According to SevenNet-0 (machine-learned potential), RuNiZn2 [P4/mmm] (lattice fixed to that of FeNiZn2) (remark: doubtful: it relaxed to a cell whose proportions differ from the given one's by over 8%) has a lowest optical phonon frequency at Γ (imaginary shown as negative) of 74.68 cm-1. At the HISS level, Pt2Si [I4/mmm] shows a lowest optical phonon frequency at Γ (imaginary shown as negative) of 146.9 cm-1. According to DFT-r2SCAN, RbK3N4F2 [Cm] (at 5 GPa) has a lattice parameter a of 13.96 angstrom, a unit-cell parameter b of 3.548 angstrom, a lattice parameter c of 6.767 angstrom, a mass density of 2.957 g/cm³, a ⟨dNN⟩ of 2.014 angstrom and a distance from rubidium to the closest atom in its first coordination shell of 2.677 angstrom. According to rVV10, Ta2TiSi2C5 [P3m1] has a DOS within ~0.2 eV of EF of 0.357 states/eV per atom. According to DFT-PBEsol, NbRu2Al [Fm-3m] ((001) biaxial strain, ε = +1%) (remark: without LO-TO splitting) has a highest-frequency Γ mode without LO–TO splitting of 307 cm-1. According to N12, AuInSn [F-43m] has a V/N of 24.3 Å3/atom. According to DFT (LDA), La2Ni2AsP [P-6m2] has a heat of formation of -1.17 eV per atom. At the DFT-PBEsol level, Sr2MnHgO2Se2 [Cm] shows an electron band mass of 0.18 mₑ. According to DFT-PBEsol, CaRh3SnGe [P-6m2] has a compression modulus of 138 GPa. According to OFR2, HfVAl2 [I4/mmm] has a DOS within ~0.2 eV of EF of 0.563 states/eV per atom and a mean carrier speed at the Fermi energy of 4.091 10⁵ m/s. At the DFT (LDA) level, HgMg3SeTe3 [Amm2] shows a V/N of 31.4 Å3/atom. According to DFT (LDA), Mg4PdTl [I422] (remark: without LO-TO splitting) has a highest-frequency Γ mode without LO–TO splitting of 266 cm-1. According to DD-RSH-CAM, NaAgIn2S2Te2 [C2] has a computed minimum direct band gap of 2.077 eV. According to BLYP, Ni3Sn4 [C2/m] (applied [010]–[100] shear of +3.6%) has a DOS within ~0.2 eV of EF of 0.423 states/eV per atom. According to SOGGA11, ErPtP [F-43m] has a computed VBM–CBM gap of 0.00 eV. According to DFT-r2SCAN, CuNi3 [Fmmm] has a V/N of 10.7 Å3/atom. At the DFT-PBEsol level, Pb3Sn2SeTe4 [I4mm] (at 1.5 GPa) shows a V/N of 30.6 Å3/atom. According to MACE-MPA-0 (machine-learned potential), La2CdPbO4Br2 [Amm2] has a V/N of 22.8 Å3/atom. According to HSE06+D3(BJ), NbS2Cl2 [C2/m] has a computed minimum direct band gap of 2.436 eV. At the G0W0+BSE level, NaLiAu2F8 [C2/m] (+3.6% biaxial strain in the (001) plane) shows a lowest direct exciton binding energy of 4.808 eV. At the SevenNet-0+D3(BJ) (machine-learned potential) level, CdHgS2 [I-42d] shows a V/N of 25.7 Å3/atom. According to DFT-r2SCAN, Ta2RuAl3 [P63/mmc] has a V/N of 15.3 Å3/atom. According to DFT-HSE06, In8SnPb [C2/m] ((010) biaxial strain, ε = -2.4%) has a computed VBM–CBM gap of 0.00 eV. At the DFT-r2SCAN level, AgCuGa2Se4 [I-42m] shows a heat of formation of -0.53 eV per atom. According to DFT-PBEsol, Ga4B3P7 [R3m] has a V/N of 16.3 Å3/atom. According to MACE-MPA-0 (machine-learned potential), Ti4B2PSe [P-6m2] has a compression modulus of 141 GPa. At the WC level, K2HfH6 [P-62m] shows an electron band mass of 1.40 mₑ. According to CHGNet 0.3.0 (machine-learned potential), BN [F-43m] (+3.6% axial strain in the [111] direction) has a V/N of 6.1 Å3/atom. In experiments on unstrained BN (F-43m), the volume is 5.91 Å³/atom (diffraction). At the HSE12s level, Sr4ZnMg [P4/mmm] (remark: without LO-TO splitting) shows a highest-frequency Γ mode without LO–TO splitting of 164 cm-1. According to DFT-PBEsol, NiSi2 [Fm-3m] (-0.75% biaxial strain in the (110) plane) has a resistivity ρ at 300 K of 10.9 μΩ·cm. Measurements on unstrained NiSi2 (Fm-3m) find a resistivity of 50 μΩ cm. According to DFT-PBEsol, Mg3V2O8 [Cmce] (+3.6% axial strain in the [001] direction) has a static dielectric constant ε0 of 10.0. In the lab, unstrained Mg3V2O8 (Cmce) shows a static permittivity of 9.4 (ceramic, microwave frequency). At the AM05+U level, ZnAl2O4 spinel [Fd-3m] (-3% biaxial strain in the (110) plane) shows a computed minimum direct band gap of 4.587 eV.